PBE run on orthorhombic CNNb₂ in No. 44, O substitutional on N (O_N), sublattice concentration 1/8 finished: density of states within about 0.4 eV of the Fermi level = 0.467 states/eV per atom
PBE+D3(BJ) run on monoclinic magnesium metasilicate (MgSiO₃) in No. 12 finished: theoretical smallest direct gap = 4.731 eV [measured: MgSiO3 (enstatite, Pbca): band gap 8.8 eV (300 K, normal-incidence specular reflectance)]
SevenNet-0 (machine-learned potential) run on TiVGe2Si2 in C2 finished: energy of formation = -0.41 eV per atom
LDA run on rhombohedral Na₂O₁₁Sb₄ in No. 167, neutral vacant Na site (Va_Na), supercell size: 34 atoms finished: net spin moment of the cell = 0.996 μB, largest spin moment on one atom = 0.144 μB
LDA run on LaRhSi3 in I4mm, Sb substituting for Si (5-fold site), 1 in 15 (remark: doubtful: it includes the strain energy of another functional's geometry) finished: substitution energy = 0.63 eV
PBE+D3(BJ) run on monoclinic As₅GaIn₄ in No. 8, Ge substitutional on As (Ge_As) (site 1 of 5), sublattice concentration 1/15 (remark: doubtful: it includes the strain energy of another functional's geometry) finished: substitution energy = 1.12 eV
PBEsol run on SrH2, (001) film, about 14 Å thick, with Cl for the outermost H finished: ionization potential = 5.56 eV
r2SCAN run on GaIn3N4 in P-43m, neutral Ga vacancy, 32-atom cell, from the pure elements finished: defect formation energy = 7.50 eV
PET-OMat-S (machine-learned potential) run on Cu2SnBi in P-6m2 finished: shear modulus (Hill average) = 27.82 GPa, Young's modulus (Hill average) = 74.06 GPa, elastic constant C11 = 105.4 GPa, elastic constant C12 = 62.73 GPa, elastic constant C13 = 52.67 GPa, elastic constant C33 = 110.5 GPa
LDA run on cubic zirconium mononitride(001) slab, 6.9 Å thin film finished: density of states within about 0.2 eV of the Fermi level = 0.314 states/eV per atom
PBE0@PBE run on B2 KCl in Pm-3m finished: theoretical smallest direct gap = 7.344 eV [measured: KCl (Fm-3m): band gap 8.5 eV]
PBE run on Zr3Sn3N8 in R-3m finished: volume = 14.0 Å³ per atom
PBEsol run on hexagonal CuSbSr in No. 194 finished: theoretical band gap = 0.00 eV
PBEsol run on tetragonal C₃Si in No. 115 (remark: doubtful: the cell and its end members may not have kept one structure) finished: energy of mixing from C and Si in the Fd-3m structure = 406.0 meV/atom
optB88-vdW run on cubic Cs₄I₁₂Pb₃Sn in No. 229 finished: energy of formation = -1.35 eV per atom
PET-MAD-S 1.6 (machine-learned potential) run on rock-salt TiN in Fm-3m, (110) surface, 7.4 Å film finished: surface energy = 3.08 J/m²
HSE06@PBE run on monoclinic Bi₂Sb₂Se₃Te₃(010) slab in No. 8, 4.2 Å thin film finished: electron affinity = 3.25 eV
PBEsol run on wurtzite gallium(III) nitride, neutral vacant Ga site (Va_Ga), supercell size: 36 atoms finished: net spin moment of the cell = 2.985 μB, largest spin moment on one atom = 0.430 μB
PBEsol run on 6H-zinc sulphide, neutral vacant Zn site (Va_Zn) (site 3 of 3), supercell size: 36 atoms finished: mean outward shift of the defect site's first shell of neighbours = -0.085 Å, largest shift of a host atom = 0.103 Å
PBE run on Al2CS in R3m, N substituting for C, 1 in 16 finished: lattice constant a = 3.447 Å, lattice constant c = 18.18 Å, mean distance from the doped site to its 4 nearest neighbours = 2.003 Å, change in volume per atom = -0.810 %
PBE run on ZrTiSi2 in Pmn21, neutral Si interstitial, 32-atom cell, from the pure elements finished: defect formation energy = 3.51 eV
PBEsol+U run on orthorhombic LiMnO₄Rh in No. 74 finished: largest spin moment on one atom = 3.127 μB
PBEsol+D3(BJ) run on rhombohedral GaInS₃(112̄0) slab in No. 161, 9.5 Å thin film (remark: doubtful: it includes the strain energy of another functional's geometry) finished: surface energy = 0.85 J/m²
HSE06@PBE run on monoclinic zirconium dioxide(001) slab in No. 14, 5.2 Å thin film finished: electron affinity = 2.43 eV [measured: ZrO2 (phase not stated): electron affinity 2.07 eV]